AmFr₈O₆ (#148)
functional: r2SCAN+rVV10
formation energy per atom: -1.54 eV per atom

CaHg₂Sn₂Yb (#156)
functional: r²SCAN
formation energy per atom: -0.59 eV per atom

Li2In2TeS3 (C2)
functional: r2SCAN+rVV10
formation energy per atom: -1.01 eV per atom

Sr2Bi2CuO6 (Cccm)
functional: r2SCAN+rVV10
formation energy per atom: -1.89 eV per atom

Se₂SnTi (#166)
functional: r²SCAN
formation energy per atom: -0.90 eV per atom

Ag₂As₂Sr (#129)
functional: r²SCAN
formation energy per atom: -0.50 eV per atom

Zr12AgAl3 (P4/mmm)
functional: r²SCAN
formation energy per atom: -0.23 eV per atom

Ag₅Cu₃F₁₂ (#189)
functional: r²SCAN
formation energy per atom: -1.50 eV per atom

RaSiSr (#62)
functional: r²SCAN
formation energy per atom: -0.40 eV per atom

BaZn5 (Pnma)
functional: r²SCAN
formation energy per atom: -0.26 eV per atom

Sc2CuZn (Cmcm)
functional: r²SCAN
formation energy per atom: -0.34 eV per atom

Ag₂FPd (#123)
functional: r²SCAN
formation energy per atom: -0.59 eV per atom

Bi₂FeTb₆ (#189)
functional: r2SCAN+rVV10
formation energy per atom: -0.53 eV per atom

B₂BaLi₄N₄ (#2)
functional: r²SCAN
formation energy per atom: -1.05 eV per atom

NiO₇P₂Zn (#2)
functional: r2SCAN+U
formation energy per atom: -2.18 eV per atom

Ag₂Cr₃NiSe₈ (#166)
functional: r²SCAN
formation energy per atom: -0.55 eV per atom

Br₆IrPb (#12)
functional: r2SCAN+rVV10
formation energy per atom: -0.51 eV per atom

Tl3Ho3US8 (R-3m)
functional: r2SCAN+rVV10
formation energy per atom: -1.73 eV per atom

Sc2Mg (P-3m1)
functional: r²SCAN
formation energy per atom: 0.01 eV per atom

B₆Ir₈Sr₃ (#69)
functional: r²SCAN
formation energy per atom: -0.63 eV per atom

RhF3 (C2/c)
functional: r²SCAN
formation energy per atom: -1.71 eV per atom
measured: RhF3 (R-3c): formation enthalpy = -143.6 kcal/mol (298 K)

FeO₇S (#2)
functional: r2SCAN+rVV10
formation energy per atom: -1.05 eV per atom

Cs₂F₄O₂Pu (#12)
functional: r2SCAN+U
formation energy per atom: -3.08 eV per atom

BaSe₃ (#63)
functional: r2SCAN+rVV10
formation energy per atom: -1.18 eV per atom

BiCuIrO6 (Pc)
functional: r2SCAN+U
formation energy per atom: -0.91 eV per atom

Cu5ZnGaAl2 (Cmc21)
functional: r²SCAN
formation energy per atom: -0.08 eV per atom

O₄Pd₂Sr (#88)
functional: r²SCAN
formation energy per atom: -1.31 eV per atom

Hf₁₁N₁₂ (#2)
functional: r²SCAN
formation energy per atom: -1.91 eV per atom

CdInNa₂O₄ (#10)
functional: r²SCAN
formation energy per atom: -1.50 eV per atom

AuLaSr₂ (#99)
functional: r²SCAN
formation energy per atom: -0.39 eV per atom

Li₁₅Si₄ (#220)
functional: r²SCAN
formation energy per atom: -0.25 eV per atom
measured: formation enthalpy = -436 kJ/mol (by scanning calorimetry of its transformation)

K₃Sb (#194)
functional: r2SCAN+rVV10
formation energy per atom: -0.55 eV per atom
measured: formation enthalpy = -45 kcal/mol (Na3Bi type, 298 K)